First-principles data

With r2SCAN, we obtain for Li3Ti4O8 (space group Cm) a volume per atom of 9.2 Å^3/atom.
Calculations on Ca3V2O8 (space group P21/c) (temperature: 300) with Boltzmann equation in PET-MAD, on a structure that the potential relaxed and DFT didn't yield a fractional contribution of the wave-like channel to κ<sub>ph</sub> at T = 300 K from the BTE using a machine-learning potential (MLP) of 12.28 %, a relative contribution of four-phonon processes to the scattering of heat-carrying modes at 300 K, from the Boltzmann transport equation with a machine-learned potential of 7.6 %, a Λ<sub>50</sub> at 300 K (phonon BTE, MLIP) of 21.0 nm, a lattice thermal conductivity κ<sub>a</sub> at 300 K (Boltzmann transport, ML potential) of 2.00 W/mK, a κ<sub>ph</sub>,b (300 K, MLIP + BTE) of 3.52 W/mK and a c-axis phonon thermal conductivity κ<sub>ph</sub> at T = 300 K (Boltzmann transport equation, MLFF) of 3.45 W/mK. When Ca3V2O8 (R3c) is measured, the thermal conductivity is 1.4 W/(m K) (single crystal).
With r2SCAN, we obtain for B1 Ta4 Te4 (space group Pbam) a current spin polarisation (positive for majority spin) of 0.00 %, a minimum plasma frequency over all directions of 0.86 eV, a ħω_p,max (r2SCAN) of 2.46 eV, a ρλ product of 49.7 10⁻¹⁶ Ω m², a resistivity times electron mean free path along the axis where the product is smallest of 22.5 10⁻¹⁶ Ω m² and a ρλ along the worst axis of 137.7 10⁻¹⁶ Ω m².
Calculations on Lu2 O7 Si2 (space group C2/m) with HSE06 yield a largest eigenvalue of the HSE06 κ<sub>l</sub> tensor at 300 K of 11.79 W/mK.
Calculations on YCuPt2O6 (space group Cmmm) with r²SCAN+U yield a volume per atom of 11.9 Å^3/atom.
Calculations on PdSi<sub>64</sub> (palladium silicide) (space group P-43m) with r2SCAN yield a r2SCAN-BTE κ<sub>l</sub> ∥ a at 300 K of 7.82 W/mK, a κ<sub>lat</sub>,b (300 K, BTE, r2SCAN) of 7.82 W/mK, a κ<sub>L</sub>,c(300 K) from DFT (r2SCAN) + phonon BTE of 7.82 W/mK, a cutoff MFP giving half of the total lattice thermal conductivity at 300 K by the BTE with the r2SCAN meta-GGA of 11.8 nm, an isotopically pure average lattice thermal conductivity at 300 K (r2SCAN, BTE) of 7.98 W/mK and a Γ<sub>4ph</sub>/Γ<sub>total</sub> of heat-carrying phonons at 300 K (r2SCAN, BTE) of 7.0 %.
With Meep, on r²SCAN, we obtain for Hf2TiPt3Zn3 (space group Cmcm) an image contrast of the mask's dense lines of 94.1 % and a two-pitch best-focus delta of the mask of 6.6 nm.
Calculations on S1 Se8 (space group C2) (wavelength: 580, thickness: 500, diameter: 5, bias: 0, gap: HSE06, bands: semilocal) with HSE06, with r²SCAN's spin-orbit correction yield a calculated photodiode E<sub>g</sub> of 1.70 eV.
Calculations on Hf<sub>2</sub>B<sub>3</sub> (hafnium boride) (space group Cmcm) with r²SCAN+rVV10 yield a formation enthalpy of -0.98 eV/atom.
Calculations on ZnC2 (space group P42/mnm) with G0W0 with spin-orbit coupling yield a calculated E<sub>gap</sub> of 4.58 eV.
Calculations on WO<sub>2</sub> (tungsten oxide) (space group I4/m) (spin-paired calculation) with HSE06 yield a volume per atom of 12.5 Å^3/atom. As measured, WO2 (P21/c) has a volume of 11.09 Å³/atom (diffraction).
With Boltzmann equation in r²SCAN, we obtain for CsMgAlF6 (space group Imma) (temperature: 300) a κ<sub>l</sub>,avg at T = 300 K (r²SCAN) of 2.3 W/mK, a lattice thermal conductivity along the least conductive direction at 300 K (BTE, r2SCAN) of 1.92 W/mK, a ratio of κ<sub>L</sub> in the most conductive direction to that in the least conductive at 300 K (Boltzmann transport, r²SCAN) of 1.49, an average phonon broadening relative to mode frequency at 300 K from the BTE with the r2SCAN functional of 2.60 % and an off-diagonal share of the lattice thermal conductivity at 300 K from r2SCAN Boltzmann transport of 21.00 %.